Simulation summary

formula & space group & system & lab value & method & volume [Å³ per atom] \\
\hline
α-WB & I4$_{1}$/amd, No. 141 & under uniaxial strain of +3% in the [100] direction & unstrained WB (I41/amd): volume 10.27 Å³/atom (diffraction) & r2SCAN & 10.5 \\
NbC & P-6m2, No. 187 & - & NbC (Fm-3m): volume 11.16 Å³/atom (diffraction) & SevenNet-0 (machine-learned potential) & 11.9 \\
KO$_{2}$Cl & Cmcm, No. 63 & - & volume 18.07 Å³/atom (293 K, diffraction) & PBEsol & 17.7 \\
Ni$_{2}$VAl & Fm-3m, No. 225 & - & - & r2SCAN & 11.9 \\